Computed values

compound  symmetry  system  functional  remark  result  experiment
Sn2F3Br  #63  -  DFT (PBEsol)  -  heat of formation -1.92 eV per atom  -
AlScBa2O5  #74  -  DFT (r2SCAN)  doubtful  harmonic average of the effective mass of holes over crystal directions 0.929 m_e  -
BeCu2GeS4  I-42m  -  DFT (r2SCAN)  -  atomic volume 17.1 Å^3/atom  -
SnFeMnNb  #216  -  PET-OMat-S (machine-learned potential)  -  atomic volume 14.6 Å^3/atom  -
CoRuAg  I4mm  -  DFT (LDA)  -  theoretical bandgap 0.00 eV  -
Sc3PtGa5  P-62m  -  HISS+SOC  -  electronic density of states near the Fermi level (within about 0.2 eV) 0.165 states/eV per atom  -
Hf4N  #65  -  hybrid DFT (HSE06)  -  atomic volume 18.7 Å^3/atom  -
chromium monogermanide  #198  (001) plane strained biaxially by +1.5%, remaining dimensions unchanged  DFT (r2SCAN)  -  net magnetic moment μ 1.00 μB per atom  -
GaCu3Y2  #8  -  MACE-MPA-0 (machine-learned potential)  -  atomic volume 18.7 Å^3/atom  -
ordered Mo0.75W0.25N  #187  +0.8% [11-20] uniaxial strain  PET-OMat-S (machine-learned potential)  -  lowest zone-centre optic mode frequency (negative when imaginary) 128.9 1/cm  -
SrPb2SnTe4  P4/mmm  -  MACE-MPA-0 (machine-learned potential)  -  heat of formation -0.72 eV per atom  -
Pt10RhIr  #12  +1.5% biaxial strain parallel to (001)  DFT (r2SCAN)  -  maximum distance from Ir to its first-shell neighbors 2.808 Å; lattice strain perpendicular to the (001) planes -1.989 %  -
WC-type niobium nitride  -  -  HSE12  -  atomic volume 10.6 Å^3/atom  volume = 10.44 Å³/atom (diffraction)
Y2CN2O2  #164  -  DFT (PBEsol)  -  static εr 11.4  -
BaGaAlSe4  P4/nbm  -0.75% biaxial strain in the (001) plane  r2SCAN+D3(BJ)-ATM+SOC  -  ΔE vs. the undeformed cell 0.651 meV/atom; mean in-plane normal stress in the tension-positive convention -0.488 GPa  -
Ga5InBAs7  #160  uniaxial strain ∥ [0001]: +3%, transverse dimensions constant  HISS  -  theoretical bandgap 0.37 eV  -
LaZn2Ca  #225  -  hybrid DFT (HSE06)  -  electronic density of states near the Fermi level (within about 0.2 eV) 0.641 states/eV per atom  -
orthorhombic lanthanum indate  -  -  r2SCAN0  -  theoretical Eg (direct) 5.621 eV  -
GaCo3Sc2  #166  at 10 GPa  optPBE-vdW  -  atomic volume 13.4 Å^3/atom  -
NH4At  #44  -1% biaxial strain parallel to (001)  DFT (r2SCAN)  doubtful: two programs disagree under PBEsol  c lattice constant 5.219 Å  -
GaRbH4  #216  -  vdW-DF-cx  -  heat of formation -0.26 eV per atom  -
PbSnSr4O8  #12  -  DFT (r2SCAN)  -  heat of formation -2.43 eV per atom  -
ordered Cd0.5Hg0.5S  #122  -  DFT (PBEsol)  -  atomic volume 25.0 Å^3/atom  -
SrN3I  #11  -  hybrid DFT (HSE06)  -  theoretical Eg (direct) 4.114 eV  -